{"compound": "zinc-blende boron monophosphide", "space_group": "F4̄3m", "system": "-0.8% uniaxial strain along [001]", "method": "r2SCAN+rVV10", "atomic volume [A^3/atom]": 12, "experiment": "unstrained BP (F-43m): volume 11.77 Å³/atom (diffraction)"}
{"compound": "CdCu₂GeSe₃Te", "space_group": "Cm", "system": "+1% uniaxial strain along [010]", "method": "HSE06 hybrid DFT", "atomic volume [A^3/atom]": 25}
{"compound": "PbLi₂GeS₃Se", "space_group": "Cm", "system": "-1% biaxial strain in the (010) plane", "method": "r2SCAN meta-GGA", "atomic volume [A^3/atom]": 22}
{"compound": "Al₈HfY₃", "space_group": "P3m1", "method": "MACE-MPA-0 (machine-learned potential)", "atomic volume [A^3/atom]": 20}
{"compound": "antifluorite dipotassium monoxide", "space_group": "Fm3̄m", "method": "DFT-LDA", "atomic volume [A^3/atom]": 20, "experiment": "volume 22.22 Å³/atom (diffraction)"}
{"compound": "ThAgLiRb₂O₄", "space_group": "Cm", "method": "PBEsol0+SOC", "atomic volume [A^3/atom]": 17}
{"compound": "SiGe", "space_group": "Pmma", "system": "+4.5% biaxial strain in the (010) plane", "method": "DFT (PBEsol)", "atomic volume [A^3/atom]": 23}
{"compound": "SiSn", "space_group": "Pmma", "method": "GFN1-xTB (tight binding)", "atomic volume [A^3/atom]": 27}
{"compound": "InIrCa₂N", "space_group": "P4/mmm", "method": "PET-OMat-S (machine-learned potential)", "atomic volume [A^3/atom]": 20}
{"compound": "Rb2BaSnI6", "space_group": "R3", "method": "r2SCAN meta-GGA", "atomic volume [A^3/atom]": 51}
{"compound": "rock-salt CaO", "space_group": "Fm-3m", "system": "+2% biaxial strain in the (110) plane", "method": "PET-OMat-S+D3(BJ) (machine-learned potential)", "atomic volume [A^3/atom]": 14, "experiment": "unstrained CaO (Fm-3m): volume 13.94 Å³/atom (298 K, diffraction)"}
{"compound": "Ca₃Na₃P₂Sb", "space_group": "P6̄2m", "method": "MACE-MPA-0 (machine-learned potential)", "atomic volume [A^3/atom]": 25}
{"compound": "Mg₅CaAs₄", "space_group": "P3̄m1", "system": "-4.5% biaxial strain in the (10-10) plane", "method": "r2SCAN meta-GGA", "atomic volume [A^3/atom]": 21}
{"compound": "NbF₄ (niobium(IV) fluoride)", "space_group": "I4/mmm", "system": "+1% uniaxial strain along [100]", "method": "vdW-DF-cx", "atomic volume [A^3/atom]": 14}
{"compound": "NbAsP", "space_group": "C2/m", "method": "DFT (PBEsol)", "atomic volume [A^3/atom]": 17}
{"compound": "W₃RuO₈", "space_group": "Immm", "method": "r2SCAN+D3(BJ)", "atomic volume [A^3/atom]": 11}